When GaIn$_{4}$N$_{5}$ (100) [Imm2] (6.9 Å thick film) is calculated with HSE06, the electron affinity (EA) is 4.3 eV.
We ran r2SCAN+D3(BJ)-ATM on a sheet of Cu2HfSe3 [P21/m] (2 layers) and found that its hole effective mass (harmonic mean over directions) is 0.573 m_0.
We ran r2SCAN on Bi$_{6}$Y$_{5}$La (010) [C2/m] (20.0 Å thick film) and found that its average nearest-neighbour interatomic distance is 3.138 Å, its slab thickness between the outermost nuclei is 18.49 Å and its shortest interatomic distance is 3.040 Å.
We ran r2SCANh on a Ge atom occupying a P lattice site (Ge$_{P}$) in TiP$_{2}$O$_{6}$F$_{2}$ [P$\bar{3}$] (1/6 substitution) and found that its calculated ε(lowest unoccupied) − ε(highest occupied) is 0.000 eV.
We ran PBEsol on neutral Al on the Cu site (Al$_{Cu}$) in Al$_{4}$CuNi$_{2}$Pt [Pmmm] (32-atom host supercell) and found that its density of states within about 0.4 eV of the Fermi energy is 0.294 states/eV per atom.
We ran SevenNet-l3i5 (machine-learned potential) on an Al atom occupying a Zn lattice site (Al$_{Zn}$) (site 1 of 2) in Zn$_{2}$Hg$_{3}$Mg$_{2}$Te$_{7}$ [P1] (1/4 substitution) and found that its substitution energy E$_{sub}$ is 0.1 eV.
We ran HISS on the (100) surface of In4GeS3 [I4/mmm] (13.9 Å film) and found that its calculated energy band gap is 0.0 eV.
When Nb10Sn7 [P-31m] is calculated with vdW-DF3-opt2, the density of states within about 0.4 eV of the Fermi energy is 0.672 states/eV per atom.
We ran PBEsol on HgCdSSe (100) [Pmn2$_{1}$] (8.5 Å thick film) and found that its surface formation energy is 0.2 J/m^2.
We ran r2SCAN on a Nb atom occupying a Ti lattice site (Nb$_{Ti}$) in tetragonal strontium titanium trioxide (1/8 substitution) and found that its substitution energy E$_{sub}$ is 1.3 eV.
We ran r2SCAN on a Sn atom occupying a Ta lattice site (Sn$_{Ta}$) in silver hexafluorotantalate [P4$_{2}$/mcm] (1/4 substitution) and found that its maximum atom-resolved spin moment is 0.206 Bohr magnetons.
We ran r2SCAN on GaZnAu$_{6}$Ba$_{2}$ [R$\bar{3}$m] and found that its density of states within about 0.2 eV of the Fermi energy is 0.415 states/eV per atom.
We ran r2SCAN+rVV10 on NiMnN$_{2}$ (110) [I$\bar{4}$2d] (7.5 Å thick film) and found that its vacuum work function is 5.1 eV.
We ran HSE06 on AlGaAs$_{2}$ (100) [Imm2] (7.4 Å thick film) and found that its calculated energy band gap is 0.0 eV.
We ran PBEsol on LiKS (11$\bar{2}$0) [P6$_{3}$/mmc] (10.4 Å thick film) and found that its ionisation energy is 4.3 eV.
We ran LC-ωPBE on NbK$_{3}$O$_{8}$ [I$\bar{4}$2m] and found that its calculated largest eigenvalue gap in the neighborhood of the Fermi level is 10.51 eV and its calculated ε(lowest unoccupied) − ε(highest occupied) is 10.51 eV.
When the (100) surface of CdHgZnS3 [P21] (6.0 Å film) is calculated with HSE06, the electron affinity (EA) is 3.6 eV.
When Bi3Sb3Te8 [C2/m] is calculated with MACE-MPA-0 (machine-learned potential), the bulk modulus K is 32 GPa.
We ran SOGGA on Al$_{5}$Ni$_{2}$Pt$_{2}$Rh (110) [P4/mmm] (4.2 Å thick film) and found that its density of states within about 0.2 eV of the Fermi energy is 0.601 states/eV per atom.
We ran PET-OMat-S (machine-learned potential) on Zn$_{4}$Ag$_{3}$Pt (110) [P4/mmm] (8.2 Å thick film) and found that its surface formation energy is 1.0 J/m^2.
When W$_{6}$Ta (001) [I4/mmm] (11.1 Å thick film) is calculated with HSE06 (remark: doubtful: it includes the strain energy of another functional's geometry), the surface formation energy is 4.9 J/m^2.
We ran HSE06 on SnSr$_{2}$SbP [Cm] and found that its calculated energy band gap is 0.6 eV.
We ran PBEsol on SnCa$_{2}$Sb$_{2}$ [C2/m] and found that its lattice parameter a is 8.537 Å, its unit-cell edge length b is 8.922 Å, its lattice parameter c is 4.366 Å, its density is 5.142 g/cm3, its average nearest-neighbour interatomic distance is 3.126 Å and its average distance between Ca and its 8 nearest neighbours is 3.306 Å.
When AgAlS2 (I-42d) is measured, the band gap is 3.19 eV (single crystal, 300 K, thermoreflectance). We ran MS1 on silver thioaluminate [P3m1] and found that its calculated largest eigenvalue gap in the neighborhood of the Fermi level is 2.323 eV and its calculated ε(lowest unoccupied) − ε(highest occupied) is 2.323 eV.
We ran PBEsol on Ru$_{2}$SrO$_{6}$ (11$\bar{2}$0) [P$\bar{3}$1m] (10.5 Å thick film) and found that its surface formation energy is 0.8 J/m^2.
We ran MACE-MPA-0 (machine-learned potential) on Bi substituting for Zr in Ba3Zr2PbO9 [P-3m1] (1 in 6) and found that its substitution energy E$_{sub}$ is 7.3 eV.
When a Ge atom occupying an Al lattice site (Ge$_{Al}$) (next to 4 P) in Al$_{2}$In$_{3}$NP$_{4}$ [Cm] (1/6 substitution) is calculated with PBEsol, the calculated ε(lowest unoccupied) − ε(highest occupied) is 0.000 eV.
When Sn$_{2}$Al$_{3}$CoZr$_{3}$ (10$\bar{1}$0) [P$\bar{6}$2m] (12.1 Å thick film) is calculated with r2SCAN, the surface formation energy is 1.1 J/m^2.
We ran r2SCAN+SOC on a neutral Zr vacancy defect (v$_{Zr}$) (next to 6 N) in NbZr$_{4}$CN$_{4}$ [R$\bar{3}$m] (30 atoms per supercell, pure elements as reference) (remark: doubtful: it includes the strain energy of another functional's geometry) and found that its formation enthalpy is 2.7 eV.
When BiPd$_{6}$Ta [P4/mmm] is calculated with PBEsol+DMFT, the maximum long-time d-shell magnetic moment in the paramagnetic phase is 0.028 Bohr magnetons and the largest unscreened (instantaneous) d-shell local moment is 0.744 Bohr magnetons.
When the (100) surface of TiV5 [Cmmm] (6.4 Å film) is calculated with TM (remark: doubtful: it includes the strain energy of another functional's geometry), the surface formation energy is 2.7 J/m^2.
We ran vdW-DF2 on a Zr atom occupying a Nb lattice site (Zr$_{Nb}$) (7-fold site) in Nb$_{2}$B$_{3}$ [Cmcm] (25% Zr substitution) and found that its density of states within about 0.4 eV of the Fermi energy is 0.278 states/eV per atom.